Simulation summary

metal–ferroelectric–metal stack (P4mm PbTiO₃ (001) film, RhAl (001) electrodes with Rh termination, short-circuited), PbO-terminated film of 17 cation planes, RhAl electrodes (CsCl structure) coherently strained to the film, sharp interfaces, monodomain
functional: r²SCAN+rVV10
remark: not checked against measurements; the electrode is strained by up to 7.8%
polarisation along the film normal at mid-thickness as a proportion of its bulk value: 97 %

fluorinated β-Ga₂O₃(010) with 11.6×10¹⁴ F/cm², reaction Ga* + 3 F* + SiI4(g) → Ga vacancy + GaF2I(g) + SiFI3(g) at a top Ga atom (originally bonded to 3 F and 2 O), surface unit cell of 1.37 nm²
functional: r²SCAN+rVV10
remark: this method missed its lab check on which materials etch; the surface is metastable, as it has a lower form
overall reaction energy, normalized per atom removed: 3.75 eV

amorphous InGaZnO4 (cooled at 270 K/ps), O atom (bonded to 2 In and 1 Ga; 2.98 Å from the defect) at interstitial H (charge -1; as H on metal; nearest metals Zn at 1.6 Å, In at 1.8 Å, Zn at 3.0 Å, Ga at 3.2 Å and In at 3.3 Å)
functional: LAK on r²SCAN geometries
remark: such values missed their lab check; a learned potential made the glass; usually not the lowest form at this charge; includes a lasting rearrangement of the glass
C_Q(¹⁷O): 4.48 MHz

aminated monoclinic HfO2(001), with 3.8 bridging NH2 and 3.8 bridging OH per nm², after adsorbing 1.9 HF per nm², 1.05 nm² cell
functional: r²SCAN+rVV10
remark: a rebuilt layer, which a real surface needn't reach; from a provisional projection; the starting surface has a lower form
pre-modification mean ICOHP of the back bonds to Hf that survive, at surface N that becomes bonded to 1 added H: -4.45 eV
avg. ICOHP (N–Hf back bonds, intact), after modification, surface N bound to 1 added H: -3.03 eV

fluorinated anatase TiO2(101), with 10.3 F per nm², reaction Ti* + 4 F* + Hhfac(g) → Ti vacancy + TiF3(hfac)(g) + HF(g) at a top Ti atom (originally bonded to 4 O and 2 F), 1.16 nm² cell
functional: ωB97M-V//r²SCAN+rVV10
remark: r2SCAN+rVV10 missed its lab check on which materials etch
overall reaction energy, normalized per atom removed: 3.72 eV

aqueous [CeBr(H₂O)₈]²⁺ ion, tricapped trigonal prismatic, doublet
functional: B3LYP-D4/C-PCM with no outer waters
r(O–H) for the most positive H: 0.971 Å
zero point energy E_ZP: 499.5 kJ mol⁻¹
Ce coordination number: 9

cubic boron arsenide (space group F4̄3m, no. 216), Co at an interstitial site (Coᵢ)
functional: HSE06
remark: a lower state may be missing; this method missed its lab check
highest stable defect charge state: 1 e
minimum stable charge state: 0.00 e

vacant O site near the boundary between non-crystalline HfO₂ and non-crystalline InGa₃Zn₂O₈, 0.7 Å into the amorphous InGa3Zn2O8 from interface 2, total charge +1, reaction: H in the O vacancy → the vacancy + H on a nearby anion
functional: HSE06
remark: one path at one site in one model; may include a change elsewhere in the stack; the products have a lower arrangement; not checked against measurements
reverse barrier: 0.27 eV
energy change of the reaction (products minus reactants): 0.88 eV

SiO₂(101) (α-cristobalite, 4.9 single silanols/nm²), band of the O-H stretch of weakly hydrogen-bonded OH bonded to Si (one mode per cell) at the reacting site before the step O-H* + Si(nPr)Cl3 → O-Si(nPr)Cl2* + HCl, 1.6 nm² supercell
functional: PBEsol
remark: not checked against measurements
absolute IR intensity A per cell (E-field perpendicular to the surface): 15 km/mol

gas-phase reaction HfCpCl3 + Si(OH)(CH3)(OSiH3)2 → Hf(OSi(CH3)(OSiH3)2)CpCl2 + HCl, second reactant: a molecular model of a silanol beside a methyl; surface modeled: a low-k organosilicate
functional: r²SCAN-D4//ωB97X-D3(BJ)
remark: not checked against measurements
298 K reaction enthalpy: -8.8 kJ mol⁻¹

isolated Ne⁰–Xe⁰ atom pair, lowest electronic state found, relative to the separated-atom limit
functional: scalar-relativistic LDA
remark: the same calculation in r2SCAN missed its lab check on noble gases' repulsion below 80 eV
interatomic potential energy U(r) at r = 0.2 Å: 9608.0 eV
interatomic potential energy U(r) at r = 0.25 Å: 5919.0 eV
interatomic potential energy U(r) at r = 0.3 Å: 3926.7 eV
interatomic potential energy U(r) at r = 0.35 Å: 2740.3 eV
interatomic potential energy U(r) at r = 0.4 Å: 1953.4 eV
interatomic potential energy U(r) at r = 0.45 Å: 1412.3 eV

the reaction Al(Me-amd)Cl* → AlCl* + Me-amd* on Al/Co-terminated CoAl(110), Me-amd: N,N'-dimethylacetamidinate
functional: optB88-vdW//rev-vdW-DF2
remark: the same calculation in rev-vdW-DF2 missed its lab check
barrier height from the adsorbed reactant to the transition state: 0.25 eV

bulk InF3 (space group R-3c), etch reaction InF3(s) + C2H6(g) → InF2(C2H5)(g) + HF(g)
functional: RPBE//r²SCAN+rVV10
remark: only r2SCAN+rVV10 has a lab check's verdict
overall reaction energy, normalized per atom removed: 2.39 eV

bare Ru(0001), reaction Hf(NMe2)4 → Hf(NMe2)3* + NMe2* (Hf(NMe2)4 = tetrakis(dimethylamido)hafnium) at a full inhibitor layer of hexafluoroacetylacetone (enol) (bound by Hhfac → C5HO2F6* + ½ H2; 2.5 per nm²), 1.57 nm² cell
functional: rev-vdW-DF2//r²SCAN+rVV10
remark: not checked against measurements; the inhibitors move aside, over an unknown barrier
reaction energy with the products still adsorbed, referenced to the separated reactants: 0.31 eV

shorted MIM capacitor with a wurtzite Al₀.₆₇Sc₀.₃₃N(0001) dielectric and Pt(111) electrodes, 10-cation-layer monodomain film, zigzag-chain ordering of the minority cation, abrupt interfaces, face-centered cubic platinum strained to match
functional: LDA on r²SCAN+rVV10 geometries
remark: the same calculation in r2SCAN+rVV10 missed its lab check; includes any change in the interface's bonding
electron barrier with polarization pointing away from the electrode minus that with it pointing toward the electrode: -0.28 eV

FSG (SiOF) with 7 at.% F (modeled as Si₃₆F₈O₆₈), reaction Si-O + NH3 → Si-NH2 + H-O of one molecule with one Si-O bond, for one representative 1.62 Å Si–O bond, attacked Si coordinated by 4 O, leaving O by 2 Si, Si–O–Si angle 150°
functional: PBE0-D3(BJ) on r²SCAN+rVV10 geometries
remark: the glass is a bond-switching model
theoretical zone-centre energy gap of the cell prior to the molecule's arrival: 8.47 eV
theoretical zone-centre energy gap of the cell before the neighbouring molecule reacts: 6.64 eV
theoretical Γ-point band gap of the cell at the transition state: 7.13 eV
theoretical E_g (supercell, Γ, product state): 7.50 eV

a-Ta₂O₅ with an OH site density of 4.7 sites/nm², reaction O-H* + MoO2Cl2 → O-MoO2Cl* + HCl at a full inhibitor layer of (dimethylamino)trimethylsilane (bound by SiMe3(NMe2) + H* → SiC3H9* + C2H7N; 3.9 per nm²), 1.27 nm² surface unit cell
functional: rev-vdW-DF2//r²SCAN+rVV10
remark: not checked against measurements; one patch of a glass that a learned potential made; the slab has a lower form
reaction energy from the separated reactants to the separated products: 1.33 eV

rhombohedral LaAlO3 (space group R-3c), N migration by the vacancy mechanism, path: the lowest for long-range travel, on O's site, paired with a vacancy of O, charge +1
functional: HSE06
remark: rough, as the host's stress is far from linear; a rival form or path lies close; an unconfirmed saddle; not checked against measurements
lowest principal value of the elastic dipole difference, saddle point minus orientation-averaged ground state (positive = expansive): -3.8 eV
second-largest eigenvalue of the migration dipole tensor P_sad − ⟨P_gs⟩, ground state averaged over its orientations, positive sign for dilation: 7.2 eV
maximum eigenvalue of the elastic dipole difference P_saddle − ⟨P_gs⟩, with ⟨ ⟩ the average over orientations (positive = expansive): 11.3 eV

F(O) substitutional point defect at the 180° domain wall with (010) wall plane in FE orthorhombic Pca2_1 Hf₀.₅Zr₀.₅O₂, X_2^- mode changes sign across the DW, polar layers unshifted (locally Pbca), [001] layered cation ordering, q = +1, O_4c site at (0.25, 0.25, 0.25) in the nonpolar reference cell, 1 defect/53 Å² of DW, DW motion by O shifts across the cation plane
functional: r²SCAN+rVV10
remark: not checked against measurements; uncorrected for its images' field, which can attract the wall
energy barrier for the domain wall to step through the defect in the easier direction: 0.834 eV
activation energy of the single wall step that crosses the defect, taken in the harder direction: 0.860 eV
overall activation energy for the domain wall to cross the defect, easier direction: 0.864 eV
overall energy barrier for the domain wall to pass the defect, harder direction: 0.877 eV

Ruddlesden-Popper Sr₄Ti₃O₁₀ with 1 Ti replaced by Hf per 2 formula units, space group C2/m, zero stress
functional: r²SCAN+rVV10
remark: not checked against measurements
average length of the bonds to strontium: 2.698 Å
shortest Sr–ligand distance: 2.466 Å
effective CN of Sr atoms: 9.7
maximum strontium offset with respect to its site in the ideal structure: 0.08 Å
average length of the bonds to titanium: 1.957 Å
shortest Ti–ligand distance: 1.935 Å

orthorhombic neodymium scandate (space group Pnma, no. 62)
functional: HSE06 on r²SCAN+rVV10 geometries
remark: 4f levels left out
theoretical bandgap: 6.16 eV
measured: NdScO3 (Pnma): optical gap = 5.52 eV (extrapolated as a direct edge, at an unstated temperature, by spectroscopic ellipsometry, on a film)

indium zinc oxide (amorphous, 1 In per 2 Zn), Zn atom (neighbours O at 2.00, 2.01, 2.03, 2.31, 2.33 and 2.45 Å; nearest metal Zn at 2.81 Å; 4.63 Å from the defect) at an O vacancy (charge +1; the missing O was bonded to 2 In and 1 Zn; nearest metals Zn at 1.7 Å, In at 1.8 Å, In at 2.3 Å, In at 3.3 Å and Zn at 3.6 Å)
functional: HSE06 on r²SCAN geometries
remark: a learned potential made the glass; this form is never the stable one in HSE06
s-orbital spin population in the atom's PAW sphere: 0.001 electrons
p spin population ρ_p inside the atom's PAW sphere: 0.001 electrons
atomic d spin population ρ_d within the PAW radius: 0.001 electrons

cyclo[CH₂CH₂CH₂CH₂CH₂]* → cyclo[CH₂CH₂CH₂CH₂CH]* + H* on Ni-terminated δ-Ni₂Si(100) (axes b < a < c)
functional: rev-vdW-DF2
C-H bond length in the transition state (breaking bond): 1.68 Å
ν‡ (magnitude of the imaginary frequency, fixed slab): 807 cm^-1
net QTAIM charge on the adsorbate in the transition state: -0.11 e
zero-point vibrational energy correction to the forward reaction barrier: -0.14 eV

R3m InGaZnO₄ with Ti substituted for 6.25% of the In atoms (7.7×10²⁰ cm⁻³), crystal with separate Ga and Zn layers, neutral dopants in a periodic supercell, undoped r2SCAN lattice parameters, without SOC
functional: r2SCAN
remark: not checked against measurements
mean energy of the third-lowest Ti d level in the conduction band (above the valence band edge): 4.92 eV
bottom of the third-lowest Ti d level in the conduction band (above the valence band edge): 4.83 eV
top of the third-lowest Ti d level in the conduction band (above the valence band edge): 5.04 eV
filling of the third-lowest Ti d level in the conduction band: 0.0 %
share on Ti of the third-lowest Ti d level in the conduction band: 44 %

regular Hf-O bond near the interface of monoclinic HfO2(001) on amorphous SiO2, 0.3 Å into the monoclinic HfO2 from interface 1, total charge 0, reaction: Hf-O + HF → Hf-F + H-O
functional: r²SCAN + transition-state theory with a kT/h prefactor
remark: one path at one site in one model; the bonds that change differ from those named; not checked against measurements
log10 k_r (s⁻¹, ZPE-corrected, T = 125 °C): 10.0
log10 k_r (s⁻¹, ZPE-corrected, T = 400 °C): 11.4

pseudomorphic Ta overlayer on single-layer MoS₂
functional: r²SCAN+rVV10
remark: this method missed its lab check on wetting
energy per atom to add ML 1, referenced to strain-free bulk metal (negative if wetting): 1.94 eV
incremental formation energy per atom of layer 2 vs. unstrained bulk metal: 0.01 eV
incremental formation energy per atom of layer 3 vs. unstrained bulk metal: 0.16 eV
energy per unit area to cover the bare substrate with one monolayer taken from the bulk metal: 3.56 J/m²
first-layer binding energy per atom with respect to isolated gas-phase atoms (positive if bound): 6.37 eV

tetragonal titanium aluminide (space group P4/mmm, no. 123), P at an interstitial site (Pᵢ), lowest-energy site, P coordinated by 4 Ti and 2 Al, relative to gas-phase P2
functional: r2SCAN
remark: not checked against measurements; run without spin, though r2SCAN would give the crystal moments
heat of solution without zero-point correction: -0.03 eV
ZPE-corrected solution energy: 0.03 eV

cubic gallium phosphide, gallium–phosphorus divacancy (V(Ga)–V(P)), charge state -3, total spin 1/2, point group approx. Cs
functional: PBEsol on HSE06 geometries
combined contribution of all gallium atoms to the net spin magnetisation: 0.62 electrons
combined contribution of all phosphorus atoms to the net spin magnetisation: 0.37 electrons

Al in place of one Si atom 2.6 Å below the Si-terminated MnP-type RhSi(011) surface, axes b < a < c
functional: rev-vdW-DF2
Al height above the topmost atoms of the clean surface: -2.47 Å
off-centre displacement of the aluminum atom: 0.10 Å
Al–Rh nearest-neighbour distance: 2.44 Å
Al–Si nearest-neighbour distance: 2.70 Å
QTAIM charge of Al: 1.91 e
largest shift in a host atom's position: 0.19 Å

clean W(110), reaction Hf(NMe2)4 → C8H23HfN4* + H* (by C-H scission; Hf(NMe2)4 = tetrakis(dimethylamido)hafnium) at a full inhibitor layer of 3-hexyne (bound by hexyne → C6H9* + ½ H2; 3.4 per nm²), surface cell area 1.48 nm², p = 10 Pa
functional: transition-state theory on r²SCAN+rVV10
remark: not checked against measurements; a product has no bond to the surface, and might desorb; an unconfirmed saddle; with estimated vibrations
log10 of the back-reaction rate constant in s⁻¹ at 250 °C: 3.7

aqueous reaction of water with the SiO₂ model cluster Si(OH)₃-OSi(OH)₃ that breaks the Si–O bond, no further explicit waters, etchant at 1 mol/L, associative path
functional: PBE0-D3(BJ)/SMD//B3LYP-D4
remark: this method missed its lab check
largest free energy barrier at 25 °C measured from the reactants or any preceding minimum: 134.2 kJ mol⁻¹
base-10 logarithm of the per-bond Eyring rate (s⁻¹) in neat water at 25 °C: -10.7

a single Ir adatom on bare InAs(110)
functional: r²SCAN+rVV10
remark: this method missed its lab check on metal adatoms; one such structure, met by chance
free-atom-referenced adsorption energy once the atom has entered or restructured the surface: -5.700 eV